DFT results

[PBEsol] La2NiSiO6 (P4/mmm), at a pressure of 6 GPa: atomic volume = 10.5 Å^3/atom
[PET-OMat-S (machine-learned potential)] LaCeH6 (R-3m), biaxial ε∥ = -2.4%, (11-20) plane: atomic volume = 10.1 Å^3/atom
[SevenNet-l3i5 (machine-learned potential)] AlTiO3 (Pm-3m), at a pressure of 4 GPa: atomic volume = 11.3 Å^3/atom
[PET-OMat-S (machine-learned potential)] MgCdZnO3 (P3m1), biaxial ε∥ = -2%, (0001) plane: atomic volume = 10.8 Å^3/atom
[PET-MAD-S 1.6+D3(BJ) (machine-learned potential)] ordered Ga0.125Al0.875P (R3m), biaxial ε∥ = +1%, (11-20) plane: atomic volume = 20.5 Å^3/atom
[LDA] β-NiGa, biaxial ε∥ = -1%, (110) plane: atomic volume = 11.4 Å^3/atom; vs measured: unstrained NiGa (Pm-3m): volume = 12.02 Å³/atom (diffraction)
[r2SCAN] cubic inverse perovskite Ca3GeO: atomic volume = 21.0 Å^3/atom; vs measured: volume = 21.14 Å³/atom (diffraction)
[PET-OMAD-S (machine-learned potential)] ordered In0.8Al0.2P (R3m): atomic volume = 24.4 Å^3/atom